At the rev-vdW-DF2 level, rhombohedral C (carbon) in R-3m shows a unit-cell edge length a of 2.465 Å, a lattice constant c of 20.55 Å, a ρ of 2.213 g/cm³ and a ⟨d_NN⟩ of 1.423 Å. Measurements on C (hexagonal diamond, P63/mmc) find a density of 3.51 g/cm³ (theoretical density). At the PBEsol level, Mg2Cd2Te3Se in C2 shows a unit-cell edge length a of 14.20 Å, a b lattice parameter of 6.345 Å, a lattice constant c of 6.348 Å, a ρ of 4.769 g/cm³, a ⟨d_NN⟩ of 2.678 Å and a β angle of the conventional unit cell of 116.5 deg. According to PBEsol, monoclinic niobium molybdenum arsenide NbMo3As4 in Pm has a unit-cell edge length a of 5.987 Å, a b lattice parameter of 3.378 Å, a lattice constant c of 6.431 Å, a ρ of 8.688 g/cm³, a ⟨d_NN⟩ of 2.529 Å and a β angle of the conventional unit cell of 90.20 deg. At the rev-vdW-DF2 level, orthorhombic Sn6S5Se in Amm2 (-3% biaxial strain in the (001) plane) shows a unit-cell edge length a of 12.03 Å, a b lattice parameter of 3.991 Å, a lattice constant c of 11.78 Å, a ρ of 5.589 g/cm³, a ⟨d_NN⟩ of 2.655 Å and a shortest center-to-vertex distance in the Sn coordination polyhedron of 2.628 Å. According to PBE, Hf3TiN4 in R-3m has a unit-cell edge length a of 3.169 Å, a lattice constant c of 30.88 Å, a ρ of 11.86 g/cm³, a ⟨d_NN⟩ of 2.229 Å, a shortest center-to-vertex distance in the Hf coordination polyhedron of 2.228 Å and a maximum first-shell Hf–neighbour separation r_max of 2.262 Å. According to PBEsol, chalcopyrite copper gallium diselenide in I-42d (-1.6% biaxial strain in the (001) plane) has a unit-cell edge length a of 5.486 Å, a lattice constant c of 11.29 Å, a ρ of 5.691 g/cm³, a ⟨d_NN⟩ of 2.386 Å, a shortest center-to-vertex distance in the Ga coordination polyhedron of 2.426 Å and a maximum first-shell Ga–neighbour separation r_max of 2.426 Å. Experiment gives unstrained CuGaSe2 (I-42d) a = 5.618 Å. Experiment gives unstrained CuGaSe2 (chalcopyrite, I-42d) a density of 5.56 g/cm³. According to PBEsol, monoclinic ordered Si1.5Ge0.5C in Cm (at 3 GPa) has a unit-cell edge length a of 16.91 Å, a b lattice parameter of 2.891 Å, a lattice constant c of 6.658 Å, a ρ of 3.918 g/cm³, a ⟨d_NN⟩ of 1.899 Å and a shortest center-to-vertex distance in the Si coordination polyhedron of 1.830 Å. According to PBE, mu-Nb7Co6 (+1.5% biaxial strain in the (0001) plane) has a unit-cell edge length a of 5.047 Å, a lattice constant c of 25.78 Å, a ρ of 8.795 g/cm³, a ⟨d_NN⟩ of 2.550 Å, a shortest center-to-vertex distance in the Co coordination polyhedron of 2.457 Å and a maximum first-shell Co–neighbour separation r_max of 3.039 Å. According to PBEsol, hexagonal TiSiC2 in P63mc has a unit-cell edge length a of 3.222 Å, a lattice constant c of 10.29 Å, a ρ of 3.591 g/cm³, a ⟨d_NN⟩ of 1.913 Å, a shortest center-to-vertex distance in the Ti coordination polyhedron of 1.967 Å and a maximum first-shell Ti–neighbour separation r_max of 2.104 Å. According to PBEsol, monoclinic ordered Ga0.5Al0.5Sb in Pm has a unit-cell edge length a of 7.507 Å, a b lattice parameter of 4.356 Å, a lattice constant c of 10.62 Å, a ρ of 4.880 g/cm³, a ⟨d_NN⟩ of 2.653 Å and a β angle of the conventional unit cell of 90.15 deg. According to PBEsol, monoclinic Ga2Al2GeO8 in C2/m (-1% uniaxial strain along [001]) has a unit-cell edge length a of 11.92 Å, a b lattice parameter of 2.955 Å, a lattice constant c of 9.194 Å, a ρ of 4.905 g/cm³, a ⟨d_NN⟩ of 1.842 Å and a shortest center-to-vertex distance in the Ga coordination polyhedron of 1.817 Å. At the LDA level, orthorhombic intermetallic TiTaWMo in Cmm2 (+1.6% biaxial strain in the (010) plane) shows a unit-cell edge length a of 3.218 Å, a b lattice parameter of 4.444 Å, a lattice constant c of 8.901 Å, a ρ of 13.27 g/cm³, a ⟨d_NN⟩ of 2.713 Å and a shortest center-to-vertex distance in the Ta coordination polyhedron of 2.743 Å. According to PBE, TaNb2N3 in C2/m (at 5 GPa) has a unit-cell edge length a of 5.423 Å, a b lattice parameter of 9.264 Å, a lattice constant c of 5.379 Å, a ρ of 10.62 g/cm³, a ⟨d_NN⟩ of 2.173 Å and a shortest center-to-vertex distance in the N coordination polyhedron of 2.152 Å. According to PBE+D3(BJ), WReSe2Te2 in P3m1 has a unit-cell edge length a of 3.367 Å, a lattice constant c of 13.28 Å, a ρ of 9.978 g/cm³ and a ⟨d_NN⟩ of 2.592 Å. According to PBEsol, rhombohedral cobalt nickel germanide CoNiGe4 in R-3m (+1% uniaxial strain along [0001]) has a unit-cell edge length a of 3.959 Å, a lattice constant c of 19.68 Å, a ρ of 7.611 g/cm³, a ⟨d_NN⟩ of 2.423 Å, a shortest center-to-vertex distance in the Ni coordination polyhedron of 2.443 Å and a maximum first-shell Ni–neighbour separation r_max of 2.482 Å. At the PBEsol level, trigonal Sr3ZrTiRuO9 in P3m1 (-1.6% uniaxial strain along [0001]) shows a unit-cell edge length a of 5.638 Å, a lattice constant c of 6.780 Å, a ρ of 5.757 g/cm³, a ⟨d_NN⟩ of 2.113 Å, a shortest center-to-vertex distance in the Ru coordination polyhedron of 1.944 Å and a maximum first-shell Ru–neighbour separation r_max of 1.966 Å.